DFT results

| Formula | Space group | Case | Method | Remark | Result | experiment |
|---|---|---|---|---|---|---|
| CsAlO2 | Fd-3m | Hg substituting for Al, 1 in 8 | PBE | - | cell spin magnetic moment 1 μB; highest spin moment of any atom 0.165 μB | - |
| ordered Si₀.₅Ge₀.₂₅Sn₀.₂₅(112̄0) surface | P3m1 | slab thickness 4.1 Å, H-passivated | PBE | - | ionization energy 5.41 eV | - |
| ScGaO₃ | P3m1 | two-dimensional (2D) nanosheet, layer count 1 | PBEsol | doubtful | conduction band minimum below the vacuum level 4.88 eV | - |
| marcasite-type FeSe₂ | Pnnm | - | r2SCAN | - | lattice parameter along the a axis 4.782 angstrom; length of lattice vector b 5.759 angstrom; cell parameter along the c axis 3.583 angstrom; density 7.195 g/cm³; mean NN distance 2.361 angstrom; shortest interatomic contact 2.361 angstrom | a = 4.789, b = 5.777, c = 3.579 Å (148 K, diffraction, on the paper's own axes), density 7.12 g/cm³ (marcasite, X-ray diffraction) |
| AlTi | P6̄m2 | - | MACE-MPA-0 (machine-learned potential) | - | ΔHf -0.26 eV atom⁻¹ | AlTi (P4/mmm): formation enthalpy -80.2 kJ/mol |
| Sb₂SSeTe | R3m | neutral selenium-on-antimony antisite (6-fold site), 35-atom simulation cell, with respect to the elemental phases | PBE+D3(BJ) | - | formation enthalpy 1.61 eV | - |
| TaLaO₄ | P2/c | - | HSE06@PBE | - | calculated direct band gap 6.158 eV | - |
| PdPtFe₂(110) surface | Pmmm | 6.5 Å slab | PBEsol | - | mean NN distance 2.596 angstrom; separation of the film's two opposite outermost atomic planes 4.364 angstrom; shortest interatomic contact 2.582 angstrom | - |
| Al₃Ga₂P₄As | R3m | - | PET-OMat-S (machine-learned potential) | - | frequency of the lowest Γ-point optical mode (negative values denote imaginary frequencies) 56.59 cm⁻¹ | - |
| MnLaSi | P4/nmm | indium substituting for silicon, 25% In-doped | LDA | - | density of states N(E) averaged over approximately EF ± 0.4 eV 1.084 states/eV per atom; spin polarization around the Fermi energy -29.08 %; cell spin magnetic moment 6.972 μB; highest spin moment of any atom 1.807 μB | - |
| L11 CuNi | - | - | r2SCAN | - | lattice parameter along the a axis 2.481 angstrom; cell parameter along the c axis 12.25 angstrom | - |
| SnGe₂ | P3m1 | neutral fluorine in an interstitial position, 24 atoms/cell | optB86b-vdW | - | density of states N(E) averaged over approximately EF ± 0.4 eV 0.147 states/eV per atom | - |